Simulation summary

At the DFT (LDA) level, Zn2SnGeO6 [R3] shows a calculated band gap of 1.44 eV.
According to vdW-DF, GeGa4Te7 [P-3m1] has a calculated band gap of 0.00 eV.
At the SCAN level, GeSi3O8 [C2] (-2.4% equibiaxial strain in (001)) shows a calculated band gap of 5.46 eV.
According to PBE0, TaVO5 [Cmcm] has a calculated band gap of 3.01 eV.
According to HSE06@PBE, M'-yttrium tantalate [P2/c] (+2.4% equibiaxial strain in (010)) has a calculated band gap of 5.90 eV. As measured, YTaO4 (P2/c) has an optical gap of 5.1 eV (at an unstated temperature, from absorption and luminescence, on a powder).
At the DFT-r2SCAN level, hexagonal sodium antimonide [P63/mmc] (under 1 GPa) shows a calculated band gap of 1.13 eV. Experimentally, Na3Sb (hexagonal, P63/mmc) has a band gap of 1.1 eV (n-type photocathode).
According to DFT (LDA), YCl [R-3m] has a calculated band gap of 0.00 eV.
According to HSE03, clausthalite (lead(II) selenide) has a calculated band gap of 0.59 eV. In experiments on it, the band gap is 0.27 eV (approximate).
At the HSE06@PBE level, In4Ga4SSe7 [Pm] shows a calculated band gap of 1.21 eV.
According to HSE06@PBE, LiTaO3 [Pm-3m] has a calculated band gap of 4.10 eV. In the lab, LiTaO3 (R3c) shows a band gap of 4.7 eV.
According to DFT (LDA), GeBi2Sb2Se7 [P3m1] (+4.5% shear strain between [1-100] and [0001]) (remark: doubtful: the gap is so narrow that the bands may be crossed or inverted) has a calculated band gap of 0.02 eV.
At the GW (G₀W₀@PBE) level, InAlN2 [P3m1] (-4.5% uniaxial strain along [0001]) shows a calculated band gap of 2.17 eV. In the lab, Al0.5In0.5N (alloy, wurtzite, P63mc) shows an optical gap of 2.56 eV (film, sputtered on sapphire, degenerate n-type 10^20-10^21 cm-3, Burstein-Moss shifted).
At the HSE06@PBE level, LiGaSTe [R3m] shows a calculated band gap of 2.24 eV.
According to DFT-PBE, Sb2B3N5 [R3m] (under 2.5 GPa) has a calculated band gap of 0.00 eV.
At the optB88-vdW level, RuIrCo [Imm2] shows a calculated band gap of 0.00 eV.
According to DFT-PBEsol, anatase-type zirconium oxide has a calculated band gap of 3.89 eV. Experiment gives ZrO2 (phase not stated) a band gap of 5.7 eV (approximate).
According to PBE0, NaLiTaNbO6 [R3] has a calculated band gap of 5.45 eV.
At the DFT (LDA) level, zinc-blende cadmium(II) sulfide [F-43m] shows a calculated band gap of 0.91 eV. In the lab, it shows a band gap of 2.4 eV (sphalerite).
According to DFT-HSE06, GeGa2Te4 [I-4m2] has a calculated band gap of 0.00 eV.
At the HSE06@PBE level, germanium(IV) nitride (Ge3N4) [Fd-3m] (at the lattice parameters of Si3N4) shows a calculated band gap of 4.09 eV.
At the DFT-PBEsol level, Co2PtNiSi4 [Pm] (+1.2% uniaxial deformation along [010]) shows a calculated band gap of 0.00 eV.
According to DFT-r2SCAN, CdZn3S2Se2 [R3m] (+2.4% equibiaxial strain in (11-20)) has a calculated band gap of 1.49 eV.
According to DFT-PBE, YSc2Ga2N5 [Imm2] has a calculated band gap of 0.84 eV.
At the DFT-HSE06 level, PbSnS2 [C2/m] (remark: doubtful: the step to a band edge, which was taken from another method's bands, may not hold here) shows a calculated band gap of 0.16 eV. Experiment gives PbSnS2 (Pnma) an optical gap of 1.05 eV.
At the WC level, gallium(III) nitride (GaN) shows a calculated band gap of 1.64 eV. In the lab, GaN (P63mc) shows a band gap of 3.4 eV (hexagonal).
According to DFT (LDA), RuCuAl2 [Cmmm] (at the lattice parameters of CoCuAl2) has a calculated band gap of 0.00 eV.
According to DFT-PBEsol, A7 antimony ((10-10) biaxial strain, ε_∥ = -2.25%, ε_⊥ = 0) has a calculated band gap of 0.00 eV. Measurements on unstrained Sb (amorphous) find a band gap of 0.1 eV.
According to DFT-PBEsol, Nb2MoN3 [P-6m2] has a calculated band gap of 0.00 eV.
At the DFT-HSE06 level, a free-standing 2D crystal of tin diiodide (SnI2) (at the lattice parameters of PbI2) shows a calculated band gap of 2.62 eV.
At the DFT-r2SCAN level, Ba2BiTaO6 [P4/mmm] (under 7.5 GPa) shows a calculated band gap of 0.00 eV. In the lab, Ba2BiTaO6 (R-3) shows a band gap of 3.2 eV (film, 40 nm, optical absorption).
At the PBE0@PBE level, Li3PS2Se2 [P21] shows a calculated band gap of 3.50 eV.
According to GW (G₀W₀@PBE), KMgSb [P4/nmm] has a calculated band gap of 2.15 eV.